Calculations on monoclinic CaLa2ZrO6 in P21/c with MACE-MPA-0 (machine-learned potential) yield a lowest optical phonon at the zone centre (negative if imaginary) of 61.34 cm⁻¹. With SG4, we obtain for Sc6SeS5 in C2/m (remark: doubtful: it includes the strain energy of another functional's geometry) an energy of formation of -1.89 eV/atom. Calculations on a Te dopant on a Bi site (Te_{Bi}) in monoclinic IrAgBi2O8 in P2/m (1 of 4 replaced) with optB88-vdW yield a density of states within about 0.4 eV of the Fermi level of 0.427 states/eV per atom. With DFT-LDA, we obtain for RhCoNiAl3 in P3m1 (remark: doubtful: it includes the strain energy of another functional's geometry) an energy of formation of -0.78 eV/atom. Calculations on a F dopant on a N site (F_{N}) in rock salt InN in Fm-3m (1 of 16 replaced) with GGA-PBEsol yield a substitution energy of -2.24 eV. With HISS, we obtain for the (010) facet of monoclinic Rb2CaBr4 in C2/m (film thickness 10.8 Å) a calculated smallest direct gap of 5.304 eV. Calculations on Cu2ZnSnO4 in C2/m with r2SCAN meta-GGA yield a lattice constant a of 11.70 Å, a lattice constant b of 3.159 Å and a lattice constant c of 5.459 Å. With DFT-LDA, we obtain for the (100) facet of orthorhombic CdHgOSe in Pca21 (film thickness 10.0 Å) an electron affinity of 5.29 eV. With SOGGA, we obtain for the (100) facet of tetragonal TaNi7As2 in I4/mmm (film thickness 5.5 Å) a density of states within about 0.2 eV of the Fermi level of 0.805 states/eV per atom. With r2SCAN meta-GGA, we obtain for the (100) facet of tetragonal Ga5As4Sb in I-4 (film thickness 13.6 Å) a surface energy of 1.00 J/m2. With r2SCAN+D3(BJ), we obtain for Sb4STe5 in C2/m a calculated smallest direct gap of 0.161 eV. With r2SCAN meta-GGA, we obtain for a Sn dopant on a Nb site (Sn_{Nb}) (6-fold site) in tetragonal Nb3B2 in P4/mbm (1 of 18 replaced) a substitution energy of 4.20 eV. With GGA-PBEsol, we obtain for an As dopant on a Si site (As_{Si}) (site 3 of 3) in orthorhombic Y2Ir3PtSi4 in C222 (1 of 12 replaced) a substitution energy of 0.87 eV. With GGA-PBEsol, we obtain for tetragonal ScRhCu2 in I4/mmm an elastic Debye temperature of 390.4 K. With r2SCAN+SOC, we obtain for neutral B at an interstitial site (B_{i}) in trigonal Zr10Ga6C in P-31m (supercell size: 34 atoms) a density of states within about 0.4 eV of the Fermi level of 0.712 states/eV per atom. With r2SCAN meta-GGA, we obtain for the (11-20) surface of Ti4InSnC2 in P-6m2 (6.2 Å film) a mean distance to the nearest neighbour of 2.251 Å, a distance between the film's outermost nuclei of 5.009 Å and a shortest distance between two atoms of 1.989 Å. With HSE06 hybrid DFT, we obtain for the (100) surface of CaMgSb in I4/mmm (4.4 Å film) an electron affinity of 3.06 eV. With vdW-DF, we obtain for a Re dopant on a vanadium site (Re_{V}) in scheelite ScVO4 (1 of 8 replaced) a calculated widest gap near the Fermi level of 1.615 eV and a calculated gap between filled and empty levels of 0.065 eV. When undoped ScVO4 (I41/amd) is measured, the optical gap is 3.49 eV (77 K, lowest band of the luminescence excitation spectrum). Calculations on the (11-20) facet of trigonal InB2P2As in P3m1 (film thickness 7.0 Å) with r2SCAN+SOC (remark: doubtful: it includes the strain energy of another functional's geometry) yield a surface energy of 0.45 J/m2. Calculations on CaP4 in P21/c with GGA-PBEsol yield a volume of 22.6 Å³/atom. Calculations on a neutral vacant Ba site (Va_{Ba}) (site 2 of 2) in trigonal NaBa3Ta2O9 in P-3m1 (supercell size: 45 atoms) with HSE06 hybrid DFT yield a density of states within about 0.4 eV of the Fermi level of 0.546 states/eV per atom. Calculations on Sn substituting for Si (next to 1 Mo, 5 Pt and 2 Si) in MoPt2Si3 in Pmc21 (1 in 12) with r2SCAN meta-GGA yield a density of states within about 0.4 eV of the Fermi level of 0.203 states/eV per atom. Calculations on the (100) surface of SrAu2AgGe in Imm2 (8.8 Å film) with HSE06 hybrid DFT yield a calculated band gap of 0.00 eV. With PET-OMat-S (machine-learned potential), we obtain for cubic Li8Te3S in Pm-3m a transverse speed of sound in a polycrystal of 2.462 km/s and an elastic Debye temperature of 294.7 K.